ordered In0.25Ga0.75Se in Pm-3m was studied in HSE06, where its calculated bandgap equals 0.00 eV. Within PBEsol0, Li3TaO4 (lithium orthotantalate) in I-43m is found to have a calculated bandgap of 6.84 eV. Experimentally, Li3TaO4 (alloy, Fm-3m) has a band gap of 4.65 eV. Within HSE06, a (010) slab of Sc2Cr2CSi2 in C2/m (slab thickness = 8.6 Å) is found to have a calculated bandgap of 0.00 eV. Within HISS, a (110)-oriented film of MgGeO3 (magnesium metagermanate) (about 8 Å thick, with sulfur in place of the outermost oxygen) is found to have a calculated bandgap of 2.35 eV. Within r2SCAN, the (100) surface of Cu8Se in I4/mmm (11.7 Å film) is found to have a calculated bandgap of 0.00 eV. Within HSE06, La8As4Sb3P in I4/mmm is found to have a calculated bandgap of 0.00 eV. A sheet of ZrSnSe4 in P21/m (2 layers) was studied in rVV10, where its calculated bandgap equals 0.54 eV. Within CAM-B3LYP, ordered Mo0.5W0.5O3 in P1 is found to have a calculated bandgap of 5.92 eV.